| Formula | Space group | Functional | K0 [GPa] | experimental value |
|---|---|---|---|---|
| Ti3Au2C2 | P6_3mc | r2SCAN | 174 | - |
| Ca8Au3Si12 | Cmmm | r2SCAN | 70 | - |
| SrCa2Te2I2 | R-3m | r2SCAN | 14 | - |
| La3ZnInS7 | P6_3 | r2SCAN+rVV10 | 54 | - |
| Mg4HfSn4GeF30 | P1 | r2SCAN | 19 | - |
| Ir5Si4 | P4/m | r2SCAN | 258 | - |
| cubic BaFeO3 | - | r2SCAN | 162 | bulk modulus 120 GPa (powder X-ray diffraction in a diamond-anvil cell to 50 GPa) |
| ordered BaGe1.5Si0.5 | R32 | r2SCAN+rVV10 | 52 | - |
| LiAl2SbTe2 | Cmc2_1 | r2SCAN+rVV10 | 38 | - |
| NiGeS | Pca2_1 | r2SCAN | 125 | - |
| NiBe | Pm-3m | r2SCAN | 199 | - |
| BaCu2O4 | Cmmm | r2SCAN+U | 69 | - |
| Y3Rh2 | P4/mbm | PBEsol | 94 | - |
| Rb4Hf2B7N7F12 | P3 | r2SCAN | 45 | - |
| Ta2Ni5Pd | P4/mmm | PBEsol | 243 | - |
| K2Zn2ZrS5 | Cmc2_1 | r2SCAN | 35 | - |
| B2AsP | Pna21 | r2SCAN+rVV10 | 158 | - |
| Rb4Na2Li2SrCa7I24 | P1 | r2SCAN+rVV10 | 13 | - |
| NbNi6Be | Pm-3m | r2SCAN | 219 | - |
| SrLa2SnF4 | R-3m | r2SCAN | 63 | - |
| BaSc2IrGe | P4/nmm | r2SCAN | 21 | - |
| La4IrCu2Si3HI | P3m1 | r2SCAN | 72 | - |
| BaTb2O4 | Pnma | r2SCAN | 124 | - |
| LaNi4Sn2 | I4/mcm | r2SCAN | 127 | - |